First-principles data

1. Cs2Rb2KCuSb2 (space group R-3m), (10-10) plane strained biaxially by -1%: HSE06 hybrid DFT average volume per atom 41.3 Å3/atom
2. Sr2Au3AlGa4 (space group P-4m2): SevenNet-l3i5 (machine-learned potential) average volume per atom 21.8 Å3/atom
3. C6H12N2O8 (space group P-1), at 6 GPa: r2SCAN+D3(BJ)-ATM average volume per atom 6.9 Å3/atom [observed: C6H12N2O8 (P-1) at ambient pressure: volume = 8.99 Å³/atom (120 K, diffraction)]
4. Cs2MnCl5Br (space group I4mm), all spins aligned parallel: BLYP average volume per atom 35.8 Å3/atom
5. PbCd3SeTe3 (space group Pmm2), (001) plane strained biaxially by +0.5%: PET-OMat-S (machine-learned potential) average volume per atom 37.6 Å3/atom
6. thiourea (CH4N2S) phase VI, P = 3 GPa: PET-OMat-S+D3(BJ) (machine-learned potential) average volume per atom 8.9 Å3/atom
7. Ti6Al3C2N (space group P6_322): r2SCAN meta-GGA average volume per atom 13.6 Å3/atom
8. TaTiSi4 (space group P2/c): PET-OMat-S (machine-learned potential) average volume per atom 14.4 Å3/atom
9. Ru2RhCo4Ni (space group P4/mmm): MACE-MPA-0 (machine-learned potential) average volume per atom 12.2 Å3/atom
10. LaLuO3 (space group P3m1): GGA-PBEsol average volume per atom 14.3 Å3/atom
11. YIn2AlN4 (space group C2/m): r2SCAN meta-GGA average volume per atom 12.2 Å3/atom
12. CaRh3Ga2 (space group P6/mmm): r2SCAN meta-GGA average volume per atom 17.1 Å3/atom
13. AgIn6Sb (space group P4/mmm): MACE-MPA-0 (machine-learned potential) (remark: doubtful: it relaxed to a cell whose proportions differ from the given one's by over 8%) average volume per atom 26.0 Å3/atom
14. Ti2CoPt2Si4 (space group P-3m1): r2SCAN meta-GGA average volume per atom 15.6 Å3/atom
15. Fe9Mo3Co2 (space group Amm2), at 10 GPa: r2SCAN meta-GGA (remark: doubtful) average volume per atom 11.9 Å3/atom
16. TaNiSi3 (space group P2/m): MACE-MPA-0 (machine-learned potential) (remark: doubtful: it relaxed to a cell whose proportions differ from the given one's by over 8%) average volume per atom 14.2 Å3/atom
17. CaPt2AlSn (space group P4/nmm), ε_[110] = +1%, uniaxial: r2SCAN meta-GGA average volume per atom 20.3 Å3/atom
18. Hf2Nb3CrN6 (space group P3m1): r2SCAN meta-GGA (remark: doubtful) average volume per atom 10.7 Å3/atom
19. Pd2CuSn (space group Fm-3m), at 4 GPa: GGA-PBEsol average volume per atom 14.8 Å3/atom
20. CsZn4Bi3 (space group P4/mmm): GGA-PBEsol average volume per atom 28.7 Å3/atom
21. LiICl2 (space group P63/mmc), at 2 GPa: HSE06 hybrid DFT average volume per atom 25.1 Å3/atom
22. Al2ZrTaN4 (space group P2/m): r2SCAN meta-GGA average volume per atom 9.8 Å3/atom
23. Pd3In2Sn3 (space group R-3m), P = 10 GPa: GGA-PBEsol average volume per atom 18.2 Å3/atom
24. Ba2CaAu (space group Pmmn), (100) plane strained biaxially by -1.6%: PET-OMAD-S (machine-learned potential) average volume per atom 41.5 Å3/atom
25. Ti4Al3 (space group P6/mmm), ε_[11-20] = +1%, uniaxial: EAM (force field) (remark: doubtful: it relaxed to a cell whose proportions differ from the given one's by over 8%) average volume per atom 16.8 Å3/atom
26. ScO2 (space group C2/m), (001) plane strained biaxially by -2.4%: r2SCAN meta-GGA average volume per atom 10.3 Å3/atom
27. V3WCN2 (space group Imm2), -1.2% biaxial strain in the (010) plane: r2SCAN meta-GGA average volume per atom 9.8 Å3/atom
28. Pt2Ni3Si4 (space group P3m1): r2SCAN meta-GGA average volume per atom 13.9 Å3/atom
29. Cl (space group Cmce), at 1.5 GPa: PET-OMAD-S+D3(BJ) (machine-learned potential) (remark: doubtful: it relaxed to a cell whose proportions differ from the given one's by over 8%) average volume per atom 21.7 Å3/atom [observed: Cl (Cmce) at ambient pressure: volume = 27.53 Å³/atom (22 K, diffraction)]
30. HgCl2 (space group Pnma): HSE06+D3 average volume per atom 29.3 Å3/atom [observed: volume = 27.37 Å³/atom (diffraction)]
31. MgRuIn (space group Amm2): HISS average volume per atom 16.7 Å3/atom
32. CsSnBr3 (space group P4/mbm): HSE06 hybrid DFT average volume per atom 39.8 Å3/atom